Computed values

- rhombohedral ordered CdS₀.₂Se₀.₄Te₀.₄ (R3m): PET-OMAD-S (machine-learned potential) elastic constant C44 12.85 GPa, Poisson's ratio (Hill average) 0.356, longitudinal speed of sound in a polycrystal 3.443 km/s, transverse speed of sound in a polycrystal 1.627 km/s, elastic Debye temperature 175.9 K
- Al4HfZrC5 (R3m): PET-OMat-S (machine-learned potential) elastic constant C44 128.4 GPa
- In2Ga4Sb3As3 (P3m1): PET-OMat-S (machine-learned potential) elastic constant C44 22.98 GPa, Poisson's ratio (Hill average) 0.259, Vickers hardness (empirical estimate) 4.037 GPa, longitudinal speed of sound in a polycrystal 3.954 km/s, transverse speed of sound in a polycrystal 2.254 km/s, elastic Debye temperature 243.1 K
- tetragonal Hf2 N4 Si1 (I4̄2d): PET-OMAD-S+D3(BJ) (machine-learned potential) elastic constant C44 117.2 GPa, Poisson's ratio (Hill average) 0.302, longitudinal speed of sound in a polycrystal 6.005 km/s, transverse speed of sound in a polycrystal 3.196 km/s, elastic Debye temperature 465.6 K
- trigonal ordered CdS₀.₅Se₀.₅ (P3m1), keeping the Hg₂SSe lattice: PET-OMat-S (machine-learned potential) elastic constant C44 14.92 GPa, Poisson's ratio (Hill average) 0.322, longitudinal speed of sound in a polycrystal 3.632 km/s, transverse speed of sound in a polycrystal 1.860 km/s, elastic Debye temperature 202.1 K
- rhombohedral C1 Nb1 Si1 Ta1 (R3m): SevenNet-l3i5 (machine-learned potential) elastic constant C44 113.7 GPa, Poisson's ratio (Hill average) 0.303, longitudinal speed of sound in a polycrystal 5.568 km/s, transverse speed of sound in a polycrystal 2.962 km/s, elastic Debye temperature 408.1 K
- PbMgSSe (P4/mmm): SevenNet-l3i5 (machine-learned potential) elastic constant C44 21.86 GPa, Poisson's ratio (Hill average) 0.281, longitudinal speed of sound in a polycrystal 4.110 km/s, transverse speed of sound in a polycrystal 2.268 km/s, elastic Debye temperature 258.7 K
- Au (Fm-3m): PBE elastic constant C44 26.75 GPa, Poisson's ratio (Hill average) 0.436, longitudinal speed of sound in a polycrystal 3.014 km/s, transverse speed of sound in a polycrystal 1.013 km/s, elastic Debye temperature 131.1 K [experiment: C44 42 GPa (fcc, 298 K), Poisson's ratio 0.44 (annealed), longitudinal speed of sound 3240 m/s (293 K, hard-drawn), transverse speed of sound 1.2 km/s (approximate), Debye temperature 165 K (compiled low-temperature limit)]
- tetragonal C1 N1 Ta1 W1 (P4/mmm): PET-OMat-S (machine-learned potential) elastic constant C44 89.07 GPa, Poisson's ratio (Hill average) 0.336, longitudinal speed of sound in a polycrystal 5.671 km/s, transverse speed of sound in a polycrystal 2.818 km/s, elastic Debye temperature 426.8 K
- hexagonal Co1 W1 (P6̄m2): SevenNet-0 (machine-learned potential) elastic constant C44 74.13 GPa, Poisson's ratio (Hill average) 0.412, longitudinal speed of sound in a polycrystal 5.373 km/s, transverse speed of sound in a polycrystal 2.079 km/s, elastic Debye temperature 295.9 K
- CoCuMo2 (P4/mmm): SevenNet-0 (machine-learned potential) elastic constant C44 84.14 GPa, Poisson's ratio (Hill average) 0.436, longitudinal speed of sound in a polycrystal 6.006 km/s, transverse speed of sound in a polycrystal 2.019 km/s, elastic Debye temperature 289.9 K
- ZnSiO3 (R32): SevenNet-0 (machine-learned potential) elastic constant C44 67.70 GPa
- tetragonal Co2 Cu1 (I4/mmm): EAM (force field) elastic constant C44 94.49 GPa, Poisson's ratio (Hill average) 0.324, longitudinal speed of sound in a polycrystal 5.167 km/s, transverse speed of sound in a polycrystal 2.639 km/s, elastic Debye temperature 391.6 K
- trigonal Ni1 Pt1 Ru1 Si6 (P3m1): PET-OMat-S (machine-learned potential) elastic constant C44 32.99 GPa
- hexagonal N1 Ta1 (P6̄m2), keeping the WN lattice: PET-OMAD-S (machine-learned potential) elastic constant C44 224.1 GPa
- rhombohedral C3 Sc4 (R3̄m): PET-OMat-S (machine-learned potential) elastic constant C44 53.81 GPa, Poisson's ratio (Hill average) 0.346, longitudinal speed of sound in a polycrystal 7.344 km/s, transverse speed of sound in a polycrystal 3.565 km/s, elastic Debye temperature 472.3 K
- hexagonal Be3 Na2 S4 (P6̄m2): PET-OMat-S (machine-learned potential) elastic constant C44 6.40 GPa, Poisson's ratio (Hill average) 0.282
- rock-salt VN: PBE elastic constant C44 129.9 GPa, Poisson's ratio (Hill average) 0.281, longitudinal speed of sound in a polycrystal 9.308 km/s, transverse speed of sound in a polycrystal 5.138 km/s, elastic Debye temperature 828.3 K [experiment: Debye temperature 420 K (B1, calorimetric, computed per mole of metal atoms only, low-temperature specific heat); VN (Fm-3m): Poisson's ratio 0.256 (film, VRH average of measured elastic constants); VN (cubic, Fm-3m): C44 138 GPa (epitaxial single-crystal film on MgO(001), 1.2 um thick, SAW velocity directional variation)]
- L12 ScAl₃ (Pm3̄m): PBEsol elastic constant C44 75.59 GPa, Poisson's ratio (Hill average) 0.184, longitudinal speed of sound in a polycrystal 7.824 km/s, transverse speed of sound in a polycrystal 4.868 km/s, elastic Debye temperature 622.4 K [experiment: Poisson's ratio 0.22 (L1_2, 298 K)]
- simple cubic Sn: PBE elastic constant C44 4.14 GPa
- anti-K2NiF4-type Ca₄P₂O: PET-OMat-S (machine-learned potential) elastic constant C44 41.48 GPa, Poisson's ratio (Hill average) 0.213, longitudinal speed of sound in a polycrystal 6.867 km/s, transverse speed of sound in a polycrystal 4.148 km/s, elastic Debye temperature 487.6 K
- rhombohedral ordered Mg₀.₂Cd₀.₂Zn₀.₆Te (R3m): MACE-MPA-0+D3(BJ) (machine-learned potential) elastic constant C44 12.81 GPa
- Hg2SeTe (P3m1), on the lattice of Cd2SeTe: PBE (remark: doubtful) elastic constant C44 10.01 GPa, Poisson's ratio (Hill average) 0.380, longitudinal speed of sound in a polycrystal 2.735 km/s, transverse speed of sound in a polycrystal 1.203 km/s, elastic Debye temperature 126.0 K
- trigonal Nd1 O3 Y1 (P3m1): MACE-MPA-0 (machine-learned potential) elastic constant C44 69.62 GPa, Poisson's ratio (Hill average) 0.390, longitudinal speed of sound in a polycrystal 5.216 km/s, transverse speed of sound in a polycrystal 2.215 km/s, elastic Debye temperature 303.6 K
- trigonal ordered In₀.₅Ga₀.₁₂₅Al₀.₃₇₅N (P3m1): PET-OMAD-S (machine-learned potential) elastic constant C44 58.01 GPa, Poisson's ratio (Hill average) 0.307, Vickers hardness (empirical estimate) 10.54 GPa, longitudinal speed of sound in a polycrystal 6.602 km/s, transverse speed of sound in a polycrystal 3.486 km/s, elastic Debye temperature 492.9 K
- rhombohedral Na1 Sb1 Se2 (R3̄m): SevenNet-l3i5+D3(BJ) (machine-learned potential) elastic constant C44 22.75 GPa, Poisson's ratio (Hill average) 0.290, longitudinal speed of sound in a polycrystal 3.668 km/s, transverse speed of sound in a polycrystal 1.994 km/s, elastic Debye temperature 226.8 K
- rhombohedral ordered RuSi₀.₂₅Ge₀.₇₅ (R3): PBEsol elastic constant C44 78.11 GPa, Poisson's ratio (Hill average) 0.303, longitudinal speed of sound in a polycrystal 5.777 km/s, transverse speed of sound in a polycrystal 3.073 km/s, elastic Debye temperature 426.3 K
- Sr2TiBiO6 (P4/mmm): SevenNet-0 (machine-learned potential) elastic constant C44 54.00 GPa, Poisson's ratio (Hill average) 0.264, longitudinal speed of sound in a polycrystal 5.995 km/s, transverse speed of sound in a polycrystal 3.395 km/s, elastic Debye temperature 461.2 K
- hexagonal Co2 Fe1 Ni1 (P6̄m2): EAM (force field) elastic constant C44 50.95 GPa, Poisson's ratio (Hill average) 0.347, longitudinal speed of sound in a polycrystal 5.281 km/s, transverse speed of sound in a polycrystal 2.559 km/s, elastic Debye temperature 383.2 K
- trigonal ordered Cd₀.₂₅Zn₀.₇₅Se (P3m1), keeping the CdZn₃S₄ lattice: Stillinger-Weber (force field) elastic constant C44 48.91 GPa
- hexagonal-diamond Ge (P63/mmc): PET-MAD-S 1.6 (machine-learned potential) elastic constant C44 30.93 GPa, Poisson's ratio (Hill average) 0.237, Vickers hardness (empirical estimate) 5.737 GPa, longitudinal speed of sound in a polycrystal 4.589 km/s, transverse speed of sound in a polycrystal 2.694 km/s, elastic Debye temperature 312.5 K [experiment: Ge (3-layer polytype, Fd-3m): Debye temperature 360 K (calorimetric, fitted where Cm = half of 3R); Ge (Fd-3m): Poisson's ratio 0.28, Vickers hardness 7.5 GPa (single crystal, 300 K), longitudinal speed of sound 5400 m/s (low frequency), transverse speed of sound 3.1 km/s (293 K)]
- rhombohedral ordered NaTa₀.₅Nb₀.₅O₃ (R3̄): SevenNet-l3i5 (machine-learned potential) elastic constant C44 31.50 GPa, Poisson's ratio (Hill average) 0.315, longitudinal speed of sound in a polycrystal 5.998 km/s, transverse speed of sound in a polycrystal 3.117 km/s, elastic Debye temperature 449.8 K